Computed values

[HSE06] BeTe (F-43m): calculated direct band gap = 4.48 eV, calculated SOC-corrected band gap = 2.35 eV; vs lab value: smallest direct gap 4.1 eV (298 K), band gap 2.8 eV
[r2SCAN+U+rVV10] CuPd(HCO3)(NO3)3 (P-1), (1-10) surface (remark: perhaps lowered by a distortion): specific surface energy = 0.58 J/m²
[r2SCAN+rVV10] RbAg2VS4 (Ama2): total magnetic moment per atom = 0.00 Bohr magnetons per atom
[r2SCAN] Cr9S14 (P6/m): bulk elastic modulus = 33 GPa
[r2SCAN+rVV10] Ca3CdSe4 (I4/mmm), neutral missing selenium atom (v(Se)), Se-rich growth conditions: E_form = 3.43 eV
[r2SCAN] Cs2Mo3Te4 (Pm-3m), neutral Te vacancy, Te-rich: E_form = 2.98 eV
[r2SCAN] HfNiSi (Pnma), (101) facet (remark: on (101), C next to Hf, H to Hf and Ni): DFT-r2SCAN energy of side-by-side CH4 dissociation products = -0.84 eV
[r2SCAN] Hf4AsN4Te (P2/m), (20-1) facet: work function φ = 4.93 eV
[r2SCAN+rVV10] La3Au3Sb4 (I-43d): atomic volume = 26.2 A^3/atom
[r2SCAN] Fe2Co2NiAl5 (P4/mmm): atomic volume = 11.9 A^3/atom
[HSE06] Zr2N2Se (Immm): calculated direct band gap = 2.46 eV, calculated SOC-corrected band gap = 2.44 eV, density = 5.40 g cm⁻³, signed distance to the hull of all other phases (positive above) = 52 meV atom⁻¹
[r2SCAN+rVV10] BaSn3 (P63/mmc): atomic volume = 31.5 A^3/atom; vs lab value: volume 30.93 Å³/atom (120 K, diffraction)